DFT results

GGA-PBE gives NiPt6Si (No. 123) (remark: doubtful) a largest spin moment on one atom of 0.524 μB.
HSE06@PBE predicts that LiTaO3 (lithium tantalate) (No. 62) has a theoretical smallest direct gap of 4.557 eV. Experimentally, LiTaO3 (R3c) has a smallest direct gap of 4.9 eV (298 K).
r²SCAN gives TaGeSi (No. 43) (uniaxially strained by +1.5% along [100]) a longest distance from Si to its first shell of neighbours of 3.310 Å and a mean transverse strain of -0.324 %.
GFN1-xTB (tight binding) gives a 2D slab of NbSe2 (niobium diselenide) (under an in-plane biaxial strain of +2%) (remark: without LO-TO splitting) a top optical phonon of 247 cm⁻¹.
r²SCAN+rVV10 predicts that B2NP (No. 187) (under 3 GPa) has a mean electron mass of 0.11 electron masses.
GGA-PBEsol predicts that CoPtSSe (P-6m2) (remark: not the ground state) has a net moment of 0.00 μB per atom.
MACE-MPA-0 (machine-learned potential) gives Sc2ReO5 (No. 85) (remark: doubtful: the cell is unstable against strain in DFT) an elastic constant C44 of 14.91 GPa, a Poisson's ratio (Hill average) of 0.375, a longitudinal speed of sound in a polycrystal of 5.103 km/s, a transverse speed of sound in a polycrystal of 2.280 km/s and an elastic Debye temperature of 339.1 K.
MACE-MPA-0+D3(BJ) (machine-learned potential) predicts that La2ScAlO6 (No. 87) (uniaxially strained by +1% along [100]) has a volume of 12.0 Å³ per atom.
GGA-PBEsol predicts that MgCdZn2O4 (No. 156) has a hole mass (harmonic mean over directions) of 0.456 m_e.
MS2 gives TiSiO4 (titanium orthosilicate) (No. 65) a hole mass (harmonic mean over directions) of 1.752 m_e.
LDA gives KNbCl6 (potassium hexachloroniobate(V)) (No. 216) a lowest optical phonon at the zone centre (negative if imaginary) of -33.20 cm⁻¹.
SevenNet-l3i5 (machine-learned potential) gives CrN (chromium mononitride) (No. 139) (uniaxially strained by -2.4% along [110]) an energy relative to the unstrained cell of 0.728 meV/atom and a uniaxial stress, positive in tension of -1.460 GPa.
GGA-PBEsol predicts that SnGe (No. 194) has an energy of formation of 0.14 eV per atom.
GGA-PBE predicts that InSn (No. 67) (under 1 GPa) has a density of states within about 0.2 eV of the Fermi level of 0.470 states/eV per atom and a mean Fermi velocity of 10.31 10⁵ m/s.
GGA-PBEsol predicts that TaCoAl2 (Fmmm) has a net moment of 0.00 μB per atom.
GGA-PBEsol gives Cd2MgS2Se (No. 44) a volume of 25.1 Å³ per atom.
rigid-ion Morse (force field) predicts that BaSrTi2O6 (BST50) (No. 123) (+1.2% isotropic strain within the (110) plane) has an energy relative to the unstrained cell of 2.418 meV/atom and a mean in-plane stress, positive in tension of 2.544 GPa.
TPSS predicts that a sheet of AsSbSeTe2 (remark: doubtful) has an electron affinity of 4.32 eV.
r²SCAN gives TiNbRu2 (No. 123) a density of states within about 0.2 eV of the Fermi level of 0.679 states/eV per atom and a mean Fermi velocity of 3.797 10⁵ m/s.
GGA-PBE gives H4CoO2BrCl (Cm) (spins alternating (010) planes) a largest spin moment on one atom of 2.540 μB and an energy relative to the ferromagnetic start of -5.26 meV per Co atom.
PET-OMat-S (machine-learned potential) gives BaTiO3 (C2221) a volume of 13.8 Å³ per atom. As measured, BaTiO3 (R3m) has a volume of 12.84 Å³/atom (diffraction).
GGA-PBEsol gives Ba3Si6N2O12 (P-3) (+1% uniaxial strain along [1-100]) (remark: doubtful) a hole mass (harmonic mean over directions) of 1.829 m_e.
PET-OMAD-S (machine-learned potential) gives PtInTl (F-43m) a lowest optical phonon at the zone centre (negative if imaginary) of 108.0 cm⁻¹.
PET-MAD-S 1.6 (machine-learned potential) predicts that CuAlTe2 (R-3m) has a bulk modulus of 63 GPa.